Computed values

ellisite (Tl3AsS3) by PET-OMAD-S (machine-learned potential) → volume 25.6 Å³ per atom; vs experiment: volume 26.41 Å³/atom (diffraction)
trigonal In2GaAlO4 (P-3m1) by PBEsol → volume 12.2 Å³ per atom
orthorhombic HgZn4Se4Te (Imm2), -1.2% biaxial strain in the (001) plane by PET-OMAD-S (machine-learned potential) → volume 24.4 Å³ per atom
tetragonal IrPd2NiGe2 (P-4m2), -2.4% uniaxial strain along [100] by MACE-MPA-0 (machine-learned potential) → volume 14.9 Å³ per atom
orthorhombic ZrSi2 (Cmcm) by PBEsol → volume 16.3 Å³ per atom; vs experiment: volume 16.79 Å³/atom (diffraction)
hexagonal MoSSe (P63mc) by GFN1-xTB (tight binding) (remark: doubtful: it relaxed to a cell whose proportions differ from the given one's by over 8%) → volume 18.9 Å³ per atom
CsCl-type TiAl by LDA → volume 15.2 Å³ per atom
orthorhombic W2MoSi6 (Fmmm) by MACE-MPA-0 (machine-learned potential) → volume 13.5 Å³ per atom
cubic V3Zn2C (P4132) by PBE → volume 12.2 Å³ per atom
trigonal GaAl2As3 (P3m1) by GFN1-xTB (tight binding) → volume 22.4 Å³ per atom
monoclinic Au2CuSn3 (C2/m) by PBEsol → volume 21.1 Å³ per atom
monoclinic W3GeSi5 (Cm), -1.5% uniaxial strain along [010] by LDA → volume 13.4 Å³ per atom
NbFeSb half-Heusler by PET-OMat-S (machine-learned potential) → volume 17.7 Å³ per atom
hexagonal V2SeS (P-6m2) by PBE → volume 14.6 Å³ per atom
rhombohedral GaAlN2 (R3m) by PET-OMAD-S+D3(BJ) (machine-learned potential) → volume 10.7 Å³ per atom
hexagonal MnRuAs (P-62m), +3% biaxial strain in the (0001) plane by PBEsol → volume 14.5 Å³ per atom; vs experiment: unstrained MnRuAs (P-62m): volume 14.76 Å³/atom (diffraction)